Computed values

r2SCAN meta-GGA gives Cu substituting for Pd in YPdZnGe2 in I-4m2 (1 in 5) a lattice constant a of 4.097 Å, a lattice constant c of 10.65 Å, a mean distance from the doped site to its 4 nearest neighbours of 2.452 Å and a change in volume per atom of -0.557 %.
r2SCAN+D3(BJ) predicts that PbCdBr2I2 in C2/m has a lattice constant a of 15.19 Å, a lattice constant b of 4.300 Å, a lattice constant c of 7.572 Å, a density of 5.621 g/cm³, a mean distance to the nearest neighbour of 2.922 Å and a β of the conventional cell of 118.8 °.
DFT (PBEsol) gives Co3RhLa2As4 in P-4m2 a lattice constant a of 4.171 Å and a lattice constant c of 9.506 Å.
r2SCAN meta-GGA gives FePt4Ni7 in P-1 a lattice constant a of 5.195 Å, a lattice constant b of 5.792 Å, a lattice constant c of 5.800 Å, a density of 13.87 g/cm³, a mean distance to the nearest neighbour of 2.519 Å and a shortest distance between two atoms of 2.508 Å.
r2SCAN meta-GGA predicts that Mn3Cs2Te4 in Ibam (remark: not the ground state) has a lattice constant a of 6.634 Å, a lattice constant b of 13.01 Å and a lattice constant c of 15.57 Å. In experiments on Mn3Cs2Te4 (Ibam), a = 6.454, b = 12.752, c = 15.387 Å (108 K, diffraction, on the paper's own axes).
r2SCAN meta-GGA gives AlCa3Na3P4 in P6_3mc a lattice constant a of 9.158 Å and a lattice constant c of 7.023 Å. As measured, AlCa3Na3P4 (P63mc) has a = 9.165, c = 7.027 Å (200 K, diffraction).
r2SCAN meta-GGA predicts that Ge6STe5 in P1 has a lattice constant a of 4.123 Å, a lattice constant b of 7.815 Å and a lattice constant c of 10.86 Å.
r2SCAN meta-GGA gives Te on the Ir site (TeIr) in IrN2 in P2_1/c (1 in 16) a lattice constant a of 4.862 Å, a lattice constant b of 4.903 Å, a lattice constant c of 4.894 Å, a mean distance from the doped site to its 6 nearest neighbours of 2.140 Å and a change in volume per atom of 1.778 %.
DFT (PBEsol) predicts that MnCuBaSe3 in Cmcm has a lattice constant a of 3.974 Å, a lattice constant b of 13.47 Å and a lattice constant c of 9.843 Å.
HSE06 hybrid DFT gives vanadium on the Sn site in SnLa2BaO6 in P2_1/c (1 in 4) a lattice constant a of 5.789 Å, a lattice constant b of 6.306 Å, a lattice constant c of 10.47 Å, a mean distance from the doped site to its 6 nearest neighbours of 1.986 Å and a change in volume per atom of -1.594 %.
r2SCAN meta-GGA gives Te on the Si site (TeSi) in orthorhombic MgSiN2 (1 in 8) a lattice constant a of 5.441 Å, a lattice constant b of 6.422 Å, a lattice constant c of 5.058 Å, a mean distance from the doped site to its 4 nearest neighbours of 2.082 Å and a change in volume per atom of 4.170 %.
HSE06 hybrid DFT gives CaB4O7 in Pmn21 a lattice constant a of 10.60 Å, a lattice constant b of 4.367 Å and a lattice constant c of 4.188 Å.
r2SCAN meta-GGA predicts that TiZr2C in P-6m2 has a lattice constant a of 3.182 Å and a lattice constant c of 15.72 Å.
r2SCAN meta-GGA gives Cu11NiPt4 in Fmmm a lattice constant a of 7.365 Å, a lattice constant b of 7.366 Å and a lattice constant c of 14.67 Å.
r2SCAN meta-GGA predicts that a vanadium substitutional in hcp Ru in P6_3/mmc (6.25% V) has a lattice constant a of 2.702 Å, a lattice constant c of 4.260 Å, a mean distance from the doped site to its 12 nearest neighbours of 2.666 Å and a change in volume per atom of -0.175 %.
rev-vdW-DF2 predicts that MoTiS3Se in R3m has a lattice constant a of 3.281 Å and a lattice constant c of 36.42 Å.